* (01-12)-oriented GaLiRb2F6 surface (space group R-3m, No. 166): r2SCAN meta-GGA EA (semi-local DFT) -0.03 eV, ionisation potential from a semi-local functional 7.44 eV
* HP-SnPtLa: r2SCAN meta-GGA calculated band gap 0.00 eV
* YCu2Ga3 (space group P6/mmm), (21-31) surface: r²SCAN+rVV10 workfunction 4.27 eV
* TaMnO4 (space group P-1, No. 2): r2SCAN meta-GGA modulus of rigidity (G) 82 GPa, elastic modulus 212 GPa
* TaSi (space group Immm, No. 71), temperature: 1600: PET-MAD, by classical dynamics at 300 K αL(300 K) from MD with a universal MLIP 6.3 10⁻⁶/K
* Cu2OsHf3 (space group P4/mmm, No. 123): r2SCAN meta-GGA modulus of rigidity (G) 69 GPa, elastic modulus 182 GPa
* Nb3Co2Si (space group Fd-3m): r2SCAN meta-GGA maximum on-site magnetic moment 1.22 μ_B, magnetization 0.32 T, magnitude of the spin polarisation P at the Fermi energy 22 %, energetic preference for ferromagnetism over the lowest-lying alternative ordering 10 meV per magnetic atom
* Ir3Ge7-type Mo3Sb7: r2SCAN meta-GGA formation energy per atom 0.00 eV per atom
* (0001)-oriented Hf3Li4S8 surface (space group R-3m, No. 166): r²SCAN+rVV10 ionisation potential from a semi-local functional 4.03 eV, EA (semi-local DFT) 3.06 eV
* GaMn6ZrSi5 (space group P-6m2, No. 187): r2SCAN meta-GGA compression modulus 163 GPa
* (10-13)-oriented Ag2Mg7 surface (space group P-3m1, No. 164): r2SCAN meta-GGA specific surface energy 0.77 J/m²
* MnCd4TeSe4 (space group I-4, No. 82): r²SCAN+rVV10 density 5.48 g/cm³, energy relative to competing phases 16 meV per atom, crystal binding energy relative to isolated atoms 2.92 eV per atom
* Bi8Ga15AgP8 (space group C2, No. 5): r²SCAN+rVV10 compression modulus 62 GPa
* FeSi-type SnRh: r2SCAN meta-GGA mean atomic volume 17.1 Å^3/atom; vs lab value: volume 16.90 Å³/atom (diffraction)
* Al2CaSe4 (space group Cccm, No. 66), ion: Mn2+, site: Ca: a hybrid's calculation of manganese's light (HSE06 ΔSCF on r²SCAN+U's structure, scaled to measurement) Mn²⁺ photoluminescence (PL) energy 2.149 eV
* In31PtS32 (space group P1, No. 1): r2SCAN meta-GGA mean atomic volume 24.1 Å^3/atom